Calculated properties

When trigonal Al2HfN3 in P-3m1, no. 164 is calculated with r2SCAN, the ΔHf is -1.4 eV per atom. We ran r2SCAN+rVV10 on tetragonal YBiSnO6 in P42nm, no. 102 and found that its ΔHf is -2.1 eV per atom. When YCoHfN3 in C2/m is calculated with r2SCAN, the ΔHf is -1.2 eV per atom. We ran r2SCAN on InMo2N3 in P-3m1 and found that its ΔHf is -0.4 eV per atom. When orthorhombic NiIn2O4 in Imma, no. 74 is calculated with r2SCAN+U, the ΔHf is -1.7 eV per atom. When hexagonal YMo2N3 in P-62m, no. 189 is calculated with r2SCAN, the ΔHf is -0.8 eV per atom. We ran r2SCAN on Mg3FeInN4 in P3m1 and found that its ΔHf is -0.5 eV per atom. When YZn2 in Imma is calculated with r2SCAN, the ΔHf is -0.5 eV per atom. Experiment gives YZn2 (Imma) a formation enthalpy of -143.8 kJ/mol (powder, 298 K, zinc vapour pressure by dew point). We ran r2SCAN+rVV10 on YAsF6 in R3 (no spin) and found that its ΔHf is -3.2 eV per atom. We ran r2SCAN+rVV10 on trigonal NiZnAsBr in P-3m1, no. 164 and found that its ΔHf is -0.5 eV per atom. We ran r2SCAN+rVV10 on triclinic LaScC2 in P-1, no. 2 and found that its ΔHf is -0.2 eV per atom. When monoclinic strontium carbide in C2/m, no. 12 is calculated with r2SCAN, the ΔHf is -0.1 eV per atom. Measurements on SrC2 (tetragonal, I4/mmm) find a formation enthalpy of -0.29 eV/atom. We ran r2SCAN on hexagonal ErCoGe in P-62m, no. 189 and found that its ΔHf is -0.6 eV per atom. When orthorhombic ordered In0.5Al0.5As in Pna21, no. 33 is calculated with r2SCAN+rVV10, the ΔHf is -0.5 eV per atom. When monoclinic molybdenum pentoxide in C2/c, no. 15 is calculated with r2SCAN+U, the ΔHf is -1.9 eV per atom. We ran r2SCAN on hexagonal ScNi3H in P63/mmc, no. 194 and found that its ΔHf is -0.4 eV per atom.